When Au4In7Sb (P-43m) is calculated with MS-PBEl, the formation energy per atom is -0.28 eV per atom.
When trigonal GaAl₂BP₄ (P3m1, no. 156) (+1% biaxial strain parallel to (0001)) is calculated with PBEsol, the out-of-plane strain normal to (0001) is -0.393 %.
When cubic HfAuCd₂ (F4̄3m, no. 216) is calculated with r²SCAN, the formation energy per atom is -0.17 eV per atom.
When monoclinic Cd₃PBrI₂ (Pm, no. 6) (in the Cd₃PClI₂ lattice) is calculated with PBEsol (remark: doubtful), the average high-frequency dielectric constant is 5.575 and the directionally averaged long-wavelength refractive index is 2.361.
When cubic Ca₅Mg₃Si₄ (P4̄3m, no. 215) is calculated with PBEsol, the computed band gap is 0.68 eV.
We ran PET-MAD-S 1.6 (machine-learned potential) on AgAuAl2O4 (P-6m2) (at 2.5 GPa) and found that its mean phonon thermal conductivity κph at a temperature of 300 K is 42.00 W m-1 K-1, its lattice thermal conductivity perpendicular to the c axis at 300 K is 48.94 W m-1 K-1, its c-axis lattice thermal conductivity at 300 K is 28.14 W m-1 K-1 and its directionally averaged lattice thermal conductivity at 300 K without isotope scattering is 42.34 W m-1 K-1.
We ran PBEsol on tetragonal ScHfSn (P4/nmm, no. 129) and found that its formation energy per atom is -0.55 eV per atom.
When tetragonal NbV₅Sn₂ (P4̄m2, no. 115) is calculated with r²SCAN, the formation energy per atom is -0.10 eV per atom.
We ran HSE06+D3(BJ) on trigonal W₃MoS₃Se₅ (P3m1, no. 156) (-2% biaxial strain parallel to (0001)) and found that its computed minimum direct band gap is 1.678 eV.
When LiAgCu (Imm2) is calculated with SOGGA, the electronic density of states near the Fermi level (within about 0.2 eV) is 0.269 states/eV per atom.
When Al3PAs2 (P3m1) is calculated with evGW0@PBEsol, the computed band gap is 2.38 eV.
We ran RS-DDH on orthorhombic YTaO₄ (Cmc2₁, no. 36) and found that its computed minimum direct band gap is 5.949 eV. As measured, YTaO4 (C2/c) has a band gap of 5.0 eV (transmittance).
When cubic RuPtGa₂ (Fm3̄m, no. 225) is calculated with HISS, the V/N is 13.7 A^3/atom.
We ran PBEsol on tetragonal MgSc₃Ir₂ (P4/mmm, no. 123) and found that its V/N is 19.0 A^3/atom.
We ran MN12-SX on monoclinic Ga2S3 (Cc) (at 2 GPa) and found that its computed band gap is 3.14 eV. When Ga2S3 (monoclinic, Cc) at ambient pressure is measured, the band gap is 3.05 eV (single crystal, 300 K, thermoreflectance).
When cubic TiS2 (Fd-3m) (-0.75% biaxial strain in the (110) plane) is calculated with PBEsol, the V/N is 18.3 A^3/atom. As measured, unstrained TiS2 (C2/m) has a volume of 39.12 Å³/atom (diffraction).
We ran r²SCAN on orthorhombic LaSn (Cmcm, no. 63) and found that its formation energy per atom is -0.92 eV per atom.
We ran LDA on ZnAl3 (C2/m) and found that its electronic density of states near the Fermi level (within about 0.2 eV) is 0.361 states/eV per atom and its ⟨vF⟩ is 12.38 10⁵ m/s.
When cubic HfVF₆ (Fm3̄m, no. 225) is calculated with r²SCAN, the highest spin moment of any atom is 2.416 Bohr magnetons.
When orthorhombic SnPtSe₄ (Imma, no. 74) is calculated with MS0 (remark: doubtful: it includes the strain energy of another functional's geometry), the formation energy per atom is -0.39 eV per atom.
When trigonal Ir₂Cd₃ (P3̄m1, no. 164) (in the Ir₂In₃ lattice) is calculated with BEEF-vdW (remark: without LO-TO splitting), the ω_max(Γ) is 205 cm-1.
We ran LDA on tetragonal Ge₃Si₂C (I4̄m2, no. 119) (+1% equibiaxial strain in (001), other strain components zero) and found that its electronic density of states near the Fermi level (within about 0.2 eV) is 0.041 states/eV per atom.
When 15R-ZnS (R3m, no. 160) ([11̄00] axis strained by -4.5%, remaining dimensions unchanged) is calculated with r²SCAN, the frequency of the lowest Γ-point optical mode (negative values denote imaginary frequencies) is 46.45 cm-1, the average high-frequency dielectric constant is 5.433 and the directionally averaged long-wavelength refractive index is 2.331. As measured, unstrained ZnS (cubic, F-43m) has an electronic permittivity of 5.13. As measured, unstrained ZnS (phase not stated) has a refractive index of 2.36 (optical region).
When rhombohedral BeHg₂ZnTe₄ (R3m, no. 160) (+2.4% biaxial strain parallel to (101̄0)) is calculated with MACE-MPA-0 (machine-learned potential), the frequency of the lowest Γ-point optical mode (negative values denote imaginary frequencies) is 21.50 cm-1.